We ran HSE03 on GeTiO3 in No. 38 and found that its theoretical smallest direct gap is 3.228 eV.
In the lab, In0.5Ga0.5N (alloy, wurtzite, P63mc) shows a band gap of 1.75 eV (film, 295 K, optical absorption). When InGaN2 in P3m1 (-1% uniaxial strain along [0001]) is calculated with GLLB-SC, the theoretical smallest direct gap is 1.016 eV.
We ran SevenNet-0 (machine-learned potential) on delafossite CuYO2 in No. 166 (+0.5% strain applied along the [0001] axis) and found that its volume is 15.8 Å³ per atom.
We ran AM05 on cubic Pb2MgTeO6 (ε_biax = +0.75% in the (001) plane) (remark: doubtful) and found that its hole mass (harmonic mean over directions) is 1.517 m_e.
We ran DFT-PBEsol on AlIn5N6 in No. 157 and found that its bulk modulus is 146 GPa.
We ran DFT-PBEsol on AlInSb2 in No. 156 (P3m1 ordering, 17% unlike pairs) and found that its density is 5.014 g/cm³, its mean distance to the nearest neighbour is 2.721 Å, its lattice constant a is 4.485 Å and its lattice constant c is 21.97 Å.
As measured, BP (F-43m) has a shear modulus of 136 GPa, a Young's modulus of 324 GPa, a C11 of 315 GPa (293 K), a C12 of 100 GPa (293 K) and a C44 of 160 GPa (zincblende, 298 K, Brillouin scattering). We ran DFT (r2SCAN) on cubic BP and found that its shear modulus (Hill average) is 175.4 GPa, its Young's modulus (Hill average) is 391.6 GPa, its elastic constant C11 is 363.6 GPa, its elastic constant C12 is 73.55 GPa and its elastic constant C44 is 199.2 GPa.
When InLiTe2 in No. 115 is calculated with revPBE, the hole mass (harmonic mean over directions) is 0.363 m_e, the shear modulus (Hill average) is 10.95 GPa, the Young's modulus (Hill average) is 28.38 GPa, the elastic constant C11 is 47.64 GPa and the elastic constant C12 is 8.82 GPa.
Experiment gives unstrained ZrSrO3 (Pnma) a volume of 13.79 Å³/atom (diffraction). We ran DFT-PBE on ZrSrO3 in No. 74 (ε_biax = -2.4% in the (001) plane) and found that its volume is 13.7 Å³ per atom.
We ran PET-OMat-S (machine-learned potential) on CdSr2P2 in No. 72 and found that its shear modulus (Hill average) is 21.52 GPa and its Young's modulus (Hill average) is 55.82 GPa.
When HfSi2N4 in No. 160 (ε_biax = -3% in the (11-20) plane) is calculated with DFT-PBEsol, the hole mass (harmonic mean over directions) is 1.010 m_e and the mean in-plane stress, positive in tension is -8.708 GPa.
When Ga2PN in No. 115 (pressure: 2 GPa) is calculated with WC, the theoretical band gap is 0.00 eV.
In experiments on PbTiO3 (P4mm), the highest zone-centre phonon is 626.8 cm⁻¹ (tetragonal perovskite, ceramic, 300 K, unpolarised Raman). When tetragonal PbTiO3 in P4mm is calculated with SevenNet-l3i5+D3(BJ) (machine-learned potential) (remark: without LO-TO splitting), the highest zone-center phonon frequency is 654 cm⁻¹.
We ran DFT-PBEsol on In6GaAlN8 in P3m1 (-1.5% uniaxial strain along [0001]) and found that its lattice constant a is 6.894 Å, its lattice constant c is 5.485 Å, its density is 6.602 g/cm³, its mean distance to the nearest neighbour is 2.000 Å, its shortest distance from In to its first shell of neighbours is 2.121 Å and its longest distance from In to its first shell of neighbours is 2.166 Å.
When CeCdCuO4 in I4mm (+1% uniaxial strain along [110]) is calculated with SevenNet-0 (machine-learned potential), the energy relative to the unstrained cell is 0.940 meV/atom and the uniaxial stress, positive in tension is 2.346 GPa.
When NbLaBa2Se6 in No. 12 is calculated with SevenNet-l3i5 (machine-learned potential) (remark: without LO-TO splitting), the highest zone-center phonon frequency is 242 cm⁻¹.